| crystal | space group | system | method | remark | heat of formation [eV/atom] | observed |
|---|---|---|---|---|---|---|
| BaSrGe | F-43m | - | MS-PBEl | - | -0.5 | - |
| Y2MnFe3Al4C2 | Fmmm | - | r2SCAN | - | -0.2 | - |
| Ti$_{6}$Mo$_{2}$Cu$_{3}$Ni | I4mm | - | HSE06 | - | -0.1 | - |
| rhombohedral Ba1 H2 Pt1 | R-3m | - | PET-MAD-S 1.6 (machine-learned potential) | - | -0.7 | - |
| Ag$_{5}$Cu | P-3m1 | - | r2SCAN+SOC | - | 0.1 | - |
| Al$_{4}$ZrTiO$_{10}$ | Amm2 | - | PBEsol | - | -3.1 | - |
| PbC2N2S2 | C2/c | - | WC | doubtful: it includes the strain energy of another functional's geometry | 0.1 | formation enthalpy = 115.06 kJ/mol, or 0.17036 eV/atom |
| CaLu$_{2}$AlO | P4/mmm | - | SevenNet-0 (machine-learned potential) | - | -1.4 | - |
| HgInCl | F-43m | - | SevenNet-l3i5 (machine-learned potential) | - | -0.4 | - |
| B$_{5}$P$_{2}$AsSb$_{2}$ | C2 | - | PET-OMat-S (machine-learned potential) | - | 0.0 | - |
| Pb$_{6}$CdSe$_{7}$ | I4/mmm | - | r2SCAN+rVV10 | - | -0.7 | - |
| SrMg$_{4}$Ge$_{3}$ | P4/mmm | - | vdW-DF-C09 | - | -0.5 | - |
| Rb$_{2}$AuCl | Cmcm | - | r2SCAN | - | -1.3 | - |
| TiSnS$_{3}$Se | Cm | - | r2SCAN | doubtful: it includes the strain energy of another functional's geometry | -0.9 | - |
| orthorhombic S8 Ta2 V1 W1 | Pmm2 | - | r2SCAN+rVV10 | doubtful: it includes the strain energy of another functional's geometry | -1.1 | - |
| BaGaInS$_{4}$ | P4/nbm | - | r2SCAN+rVV10 | - | -1.4 | - |
| rhombohedral Cl6 Cs1 Na2 Rh1 | R-3 | - | vdW-DF3-opt2 | - | -1.6 | - |
| Sr4Mg2Sb3As | Cm | - | WC | - | -1.1 | - |
| Zn$_{2}$Sn$_{2}$As$_{3}$Sb | C2 | - | LDA | doubtful: it includes the strain energy of another functional's geometry | -0.1 | - |
| Ca$_{2}$SiAl | Cmcm | - | LDA | - | -0.4 | - |
| NbRe$_{4}$ | I4/mmm | - | SevenNet-0 (machine-learned potential) | - | -0.1 | - |
| Mg$_{2}$Zr$_{3}$In$_{3}$ | C222 | - | MACE-MPA-0 (machine-learned potential) | - | -0.1 | - |
| Li2BeSi | F-43m | - | LDA | - | -0.2 | - |
| BaCd$_{2}$C$_{3}$N$_{6}$ | C2/m | - | PET-MAD-S 1.6 (machine-learned potential) | - | -0.4 | - |
| Sr3AsP | Pmmn | - | SevenNet-0 (machine-learned potential) | - | -1.0 | - |
| YRu$_{2}$P$_{2}$ | I4/mmm | - | SG4 | - | -1.1 | - |
| ZrRhAs | F-43m | - | SCAN | - | -1.2 | - |
| Al4AsBi3 | P-43m | - | SevenNet-0 (machine-learned potential) | - | 0.0 | - |
| CoNi3 | I4/mmm | - | GAM | - | 0.0 | - |
| SrRu$_{2}$O$_{6}$ | P-31m | - | SOGGA11 | - | -1.2 | - |
| ScTiB4 | P6/mmm | 1 + 1 superlattice | LDA | - | -1.1 | - |
| TiNi$_{2}$Ga | P4/mmm | - | PBEsol | - | -0.5 | TiNi2Ga (Fm-3m): formation enthalpy = -170 kJ/mol (298 K, direct reaction calorimetry) |